DFT results

PBEsol run on PdCuSn [I4/mmm], neutral antisite copper on the tin sublattice, supercell of 30 atoms finished: density of states within about 0.4 eV of the Fermi level = 0.392 states/eV per atom
BEEF-vdW run on PtSbSe [Pmn2₁] (remark: doubtful: the average over energy may be far from the value at the Fermi level itself, and can even change the other way) finished: density of states within about 0.4 eV of the Fermi level = 0.452 states/eV per atom
MS-PBEl run on Ta₆VRu [I4/mmm] finished: density of states within about 0.4 eV of the Fermi level = 0.965 states/eV per atom
r2SCAN run on SrIr₂In₂ [P4/nmm], neutral antisite indium on the iridium sublattice (4-fold site), supercell of 30 atoms finished: density of states within about 0.4 eV of the Fermi level = 0.445 states/eV per atom
rMS-RPBEl run on Y₂AgGa₉ [P4/mmm], neutral yttrium vacancy, supercell of 24 atoms finished: density of states within about 0.4 eV of the Fermi level = 0.367 states/eV per atom
HISS run on Fe₃O₄ [I4₁/amd], substitutional ruthenium on the iron site (6-fold site), substituted fraction x = 1/12 finished: density of states within about 0.4 eV of the Fermi level = 0.079 states/eV per atom, spin polarisation near the Fermi level = -100 %, net spin moment of the cell = 52 μB, largest spin moment on one atom = 4.258 μB
r2SCAN run on Sr3Au4Al2 [C2/m], neutral Sr interstitial, 27-atom cell finished: density of states within about 0.4 eV of the Fermi level = 0.507 states/eV per atom
LDA run on Sn₃Si₃CGe₅ [Cm], substitutional phosphorus on the germanium site (site 1 of 5), substituted fraction x = 1/15 finished: density of states within about 0.4 eV of the Fermi level = 0.152 states/eV per atom
vdW-DF3-opt1 run on ZrCu₉Zn₂ [C2/m] finished: density of states within about 0.4 eV of the Fermi level = 0.484 states/eV per atom
HSE12s run on TaNbVN₃ [P3m1], substitutional carbon on the nitrogen site (next to 3 Nb and 3 Ta), 8.33% C-doped finished: density of states within about 0.4 eV of the Fermi level = 0.215 states/eV per atom
PBEsol run on Nb₃Mo₃AgAl [R3] finished: density of states within about 0.4 eV of the Fermi level = 1.055 states/eV per atom
HISS run on Ba₈Pt₂Pd₃ [C2/m], neutral palladium vacancy (site 1 of 2), supercell of 26 atoms finished: density of states within about 0.4 eV of the Fermi level = 0.488 states/eV per atom
r2SCAN run on B2 NiAl, substitutional rhenium on the nickel site, substituted fraction x = 1/16 finished: density of states within about 0.4 eV of the Fermi level = 0.461 states/eV per atom
LDA run on LaMo₂Si₂C [P4/mmm] finished: density of states within about 0.4 eV of the Fermi level = 0.533 states/eV per atom
HSEsol run on WP2 [Cmc21], Fe substituting for W, 1 in 12 finished: density of states within about 0.4 eV of the Fermi level = 0.133 states/eV per atom, spin polarisation near the Fermi level = 3.75 %, net spin moment of the cell = 2.068 μB, largest spin moment on one atom = 2.616 μB
HSE06 run on Hf₃Cu₄Si₂ [P-62m], neutral antisite hafnium on the copper sublattice (12-fold site), supercell of 27 atoms finished: density of states within about 0.4 eV of the Fermi level = 0.342 states/eV per atom
LDA run on ReAl12 [Im-3] finished: density of states within about 0.4 eV of the Fermi level = 0.243 states/eV per atom
PBEsol run on Ti₂MnPt₂PdAl₂ [P-4m2], neutral antisite platinum on the palladium sublattice, supercell of 32 atoms finished: density of states within about 0.4 eV of the Fermi level = 0.547 states/eV per atom
HSE06 run on Zr₂Ta₂WC₅ [C2/m], substitutional hafnium on the zirconium site, substituted fraction x = 1/6 finished: density of states within about 0.4 eV of the Fermi level = 0.215 states/eV per atom
r2SCAN run on Zr4CuN2 [P21/m], W substituting for Zr (16-fold site), 1 in 16 finished: density of states within about 0.4 eV of the Fermi level = 0.411 states/eV per atom
PBEsol run on L12 FePt₃ (remark: not the ground state) finished: density of states within about 0.4 eV of the Fermi level = 1.089 states/eV per atom, spin polarisation near the Fermi level = -40.45 %, largest spin moment on one atom = 3.269 μB; vs experiment: ordered moment 3.3 μB (for Fe, neutron diffraction)
r2SCAN run on Mg₄Bi₃ [I-43d], neutral bismuth vacancy, supercell of 28 atoms finished: density of states within about 0.4 eV of the Fermi level = 0.281 states/eV per atom
optB88-vdW run on La₃ZnO₆ [Cmc2₁] finished: density of states within about 0.4 eV of the Fermi level = 0.892 states/eV per atom
PBEsol run on LaIr [P6₃/mmc], substitutional strontium on the lanthanum site, substituted fraction x = 1/16 finished: density of states within about 0.4 eV of the Fermi level = 0.494 states/eV per atom